DFT results

Crystal  Symmetry  Method  Result  experimental value
CsRbO2  C2/c  DFT (r2SCAN)  calculated lowest direct bandgap 2.34 eV  -
K2PdSe2  Immm, orthorhombic  hybrid DFT (HSE06)  calculated lowest direct bandgap 2.35 eV  -
Rb3NbTe4  Cmc21, orthorhombic  hybrid DFT (HSE06)  calculated lowest direct bandgap 1.83 eV; bandgap calculated with spin–orbit coupling (SOC) 1.67 eV  -
KNbO2F2  Cmc21  r2SCAN+rVV10  calculated lowest direct bandgap 4.27 eV  -
beta-Si3N4  P63/m, hexagonal  DFT (r2SCAN)  calculated lowest direct bandgap 5.20 eV  Si3N4 (Fd-3m): band gap 5.05 eV
Na10Be4Si4O17  P-43m  hybrid DFT (HSE06)  calculated lowest direct bandgap 6.32 eV  -
La4PtO5  P-3m1  hybrid DFT (HSE06)  calculated lowest direct bandgap 2.27 eV  -
Hg2SbF7  C2/m, monoclinic  hybrid DFT (HSE06)  calculated lowest direct bandgap 4.10 eV  -
K4Po3  R-3m, rhombohedral  hybrid DFT (HSE06)  calculated lowest direct bandgap 1.47 eV  -
Sn2NBr  C2/c, monoclinic  hybrid DFT (HSE06)  calculated lowest direct bandgap 1.86 eV  -
PbSi2O6  C2  hybrid DFT (HSE06)  calculated lowest direct bandgap 3.72 eV; bandgap calculated with spin–orbit coupling (SOC) 3.54 eV  -
Sr3As11P3  P21  hybrid DFT (HSE06)  calculated lowest direct bandgap 1.85 eV  -